DFT results

We ran r2SCAN on molybdenum-site iron (Fe_Mo) (site 1 of 3) in WMo₃SSe₇ (space group Pm) (1 out of 12) (remark: doubtful: it includes the strain energy of another functional's geometry) and found that its substitutional energy is 2.9 eV.
When AuZn₅ (space group P-62m) is calculated with HSE06, the average DOS within approximately ±0.2 eV of the Fermi level is 0.136 states/eV per atom.
When RbKMn₂Cl₆ (space group Cmmm) is calculated with PBEsol+SOC (remark: doubtful: it includes the strain energy of another functional's geometry), the E_mix (ref. KMnCl₃ and RbMnCl₃, both P4/mbm) is 2.229 meV per atom.
When LaMo₁₁Ir₄ (space group Immm) (near pair) is calculated with HSE06 (remark: doubtful: the cell's symmetry or starting geometry may have kept it from a lower structure), the average DOS within approximately ±0.4 eV of the Fermi level is 0.908 states/eV per atom.
When undoped HgO (Pnma) is measured, the band gap is 2.2 eV (at an unstated temperature). We ran HSE06+D3(BJ) on oxygen-site selenium (Se_O) in montroydite (HgO) (space group Pnma) (1 out of 16) and found that its calculated maximum gap around the Fermi energy is 2.010 eV and its calculated energy separation between the highest filled and lowest empty states is 2.010 eV.
When a slab cut parallel to the (110) plane of CrRh₄ (approximately 13 Å thick, {210} in cubic notation) is calculated with PBEsol, the average DOS within approximately ±0.2 eV of the Fermi level is 1.322 states/eV per atom, the spin polarization near the Fermi level is 14.98 % and the maximum spin magnetic moment on a single atom is 1.742 μ_B.
When YbAgGe (P-62m) is measured, the C11 is 61.8 GPa (hexagonal, single crystal, 4.2 K, zero field, ultrasonic phase comparison). We ran PBEsol on YbAgGe (space group P-62m) and found that its average DOS within approximately ±0.4 eV of the Fermi level is 4.107 states/eV per atom, its G_Hill is 38.71 GPa, its E_VRH is 100.0 GPa, its elastic stiffness constant C11 is 120.9 GPa, its elastic stiffness constant C12 is 51.41 GPa and its elastic stiffness constant C13 is 66.07 GPa.
When MgRuAs(10-10) surface (space group P-62m) (thickness t = 17.3 Å) is calculated with r2SCAN+SOC, the average DOS within approximately ±0.2 eV of the Fermi level is 0.523 states/eV per atom.
When Ga substituting for Ge in Zr2TiGeO8 (space group I-4) (1 in 4) is calculated with SCAN+rVV10, the calculated maximum gap around the Fermi energy is 3.536 eV and the calculated energy separation between the highest filled and lowest empty states is 0.000 eV.
When NaLa₂TlSeS₃ (space group Pm) is calculated with PET-OMat-S (machine-learned potential), the G_Hill is 19.34 GPa, the E_VRH is 49.30 GPa, the maximum zone-centre phonon frequency ω_max of the modelled cell is 236.0 cm-1, the E_mix (ref. NaLa₂TlSe₄ and NaLa₂TlS₄, both P2/m) is 4.007 meV per atom, the Voigt-Reuss-Hill Poisson ratio ν_VRH is 0.274 and the isotropic aggregate V_P is 3.572 km s⁻¹.
When neutral aluminum on the calcium site (Al_Ca) (20-fold site) in Ca₃Pt₇Al₂ (space group C2/m) (supercell of 36 atoms) is calculated with r2SCAN, the average outward displacement of the defect's nearest neighbors is -0.014 angstrom and the largest displacement of a host atom is 0.396 angstrom.
We ran HSE06 on neutral scandium on the iridium site (Sc_Ir) in Sc₃Ir₂NiSn₃ (space group P31m) (27-atom simulation cell, with respect to the elemental phases) (remark: doubtful: it includes the strain energy of another functional's geometry) and found that its formation energy is 2.5 eV.
When FeCo₃Ge(001) surface (space group Cmcm) (thickness t = 7.9 Å) is calculated with PET-OMat-S (machine-learned potential), the surface energy is 1.8 J/m2.
When Ti₃Cu₄Al₂(11-20) surface (space group P-3m1) (thickness t = 6.4 Å) is calculated with PBEsol, the workfunction is 4.4 eV.
When CdHg₂Zn₂Te₅(100) surface (space group C2) (thickness t = 10.0 Å) is calculated with HSE06, the E_vac − E_VBM is 5.8 eV.
We ran HSEsol on BaCu₂Al(10-10) surface (space group R-3m) (thickness t = 6.2 Å) and found that its workfunction is 3.0 eV.
When Ca₄Cu₈SiGeAs₆ (space group I-42m) is calculated with r2SCAN, the formation energy from the elements is -0.6 eV atom⁻¹.
When SrCaIn₂Al₂Te₈ (space group P422) is calculated with HSE06, the average volume per atom is 34 Å³/atom.
We ran HISS on NaTi₇Al₄N₄ (space group P-3m1) (intermediate pair configuration) and found that its average DOS within approximately ±0.4 eV of the Fermi level is 0.300 states/eV per atom.
We ran PBEsol on MgSc₂MnO₆ (space group R-3) and found that its average volume per atom is 10 Å³/atom.
When Y₃MgZnGa (space group Cm) is calculated with HSE06, the average volume per atom is 24 Å³/atom.
When Zn₅S₄Se (space group I-4) is calculated with SevenNet-0+D3(BJ) (machine-learned potential), the average volume per atom is 20 Å³/atom.
We ran WC on the (001) surface of Ba2CuO4 (space group I4/mmm) (12.8 Å film) and found that its average DOS within approximately ±0.2 eV of the Fermi level is 0.761 states/eV per atom.
We ran r2SCAN on Hf₃ZrCN₂(11-20) surface (space group R3m) (thickness t = 8.0 Å) and found that its average DOS within approximately ±0.2 eV of the Fermi level is 0.481 states/eV per atom.